Computed values

[GGA-PBE] WNi2Al (space group Fm-3m), at 16 GPa: mean density of states in a window of roughly ±0.2 eV centred on E_F = 0.620 states/eV per atom
[PBE+U] Ca2VSi2O8 (space group P4bm): net magnetization = 0.08 Bohr magnetons per atom
[r²SCAN] BaInCoO4 (space group #19): net magnetization = 0.00 Bohr magnetons per atom
[rigid-ion Morse (force field)] GeSi2O6 (space group #5): V/N = 13.7 A^3/atom
[MACE-MPA-0 (machine-learned potential)] alpha-MnS, under biaxial strain of +1.2% in the (001) plane (remark: not the ground state): V/N = 17.1 A^3/atom; vs experiment: unstrained MnS (Fm-3m): volume = 17.82 Å³/atom (diffraction)
[optB88-vdW] FeB-type TiSi (space group Pnma): mean density of states in a window of roughly ±0.2 eV centred on E_F = 0.318 states/eV per atom
[PET-MAD-S 1.6+D3(BJ) (machine-learned potential)] AlBNAs (space group #187) (remark: doubtful: it relaxed to a cell whose proportions differ from the given one's by over 8%): bulk modulus B = 74 GPa
[GGA-PBEsol] Ta2C (space group #227): V/N = 13.6 A^3/atom; vs experiment: Ta2C (P-3m1): volume = 13.77 Å³/atom (293 K, diffraction)
[GGA-PBE] SnGeN2 (space group I-42d): formation energy = 0.40 eV per atom
[GGA-PBEsol] CuTaS3 (space group #62): cell length a = 9.378 Å, unit cell dimension b = 3.468 Å, c-axis length = 11.68 Å, calculated density = 5.955 g/cm³, mean distance to the closest neighbouring atom = 2.265 Å, shortest bond length from S to its first coordination sphere = 2.252 Å; vs experiment: a = 9.49, b = 3.53, c = 11.82 Å (diffraction, on the paper's own axes)
[GGA-PBEsol] CuInSn2O6 (space group #25), -2.4% axial strain in the [001] direction: V/N = 13.6 A^3/atom
[rev-vdW-DF2] IrNiGe (space group #194): mean density of states in a window of roughly ±0.2 eV centred on E_F = 0.556 states/eV per atom
[PBE+D3(BJ)] BiIn2GaSe6 (space group #146), applied [11-20]–[0001] shear of +1.8%: effective mass of electrons = 0.24 mₑ
[GGA-PBEsol] SrPbHf2O6 (space group #38), -2.4% axial strain in the [010] direction: cell length a = 4.159 Å, unit cell dimension b = 7.977 Å, c-axis length = 8.191 Å, calculated density = 9.139 g/cm³, mean distance to the closest neighbouring atom = 2.139 Å, shortest bond length from O to its first coordination sphere = 2.015 Å
[GGA-PBEsol] AuNi3Sn4 (space group #51), in the AuCu3Sn4 lattice: calculated bandgap = 0.00 eV
[GW (G₀W₀@PBE)] CdTe: calculated bandgap = 1.20 eV; vs experiment: band gap = 1.44 eV (298 K)
[GGA-PBEsol] FeSi-type RuGe, under biaxial strain of +3% in the (001) plane: strain energy per atom = 17.21 meV/atom, average in-plane stress (tensile positive) = 6.521 GPa
[GGA-PBEsol] K2OsBr6 (space group Fm-3m): net magnetization = 0.22 Bohr magnetons per atom
[HSEsol] TiSnSi2O8 (space group P3), at 1.5 GPa: calculated bandgap = 5.43 eV
[GGA-PBEsol] MgSb2O6 (space group #136): effective mass of electrons = 0.26 mₑ
[PW91] CePd2Si2 (space group #139): net magnetization = 0.07 Bohr magnetons per atom
[rev-vdW-DF2] PtSSe (space group P3m1), P3m1 order with 38% unlike pairs (remark: doubtful: it includes the strain energy of another functional's geometry): ΔE relative to the P3m1 ordered structure (25% unlike pairs) = 5.165 meV/atom
[PBE+D3(BJ)] AlBN2 (space group #187): V/N = 12.2 A^3/atom
[r2SCAN+D3(BJ)] Ga2AlPAs2 (space group #119), under biaxial strain of -3.6% in the (100) plane: effective mass of electrons = 0.34 mₑ